Calculations on lanthanum arsenate (I4_1/amd) with HSE06 yield a static ε_r of 10.2.

Calculations on LaTaO4 (P21) with HSEsol yield a static ε_r of 40.3. In the lab, LaTaO4 (monoclinic P21/c) shows a static permittivity of 21.2 (ceramic, 300 K, infrared reflectivity fit).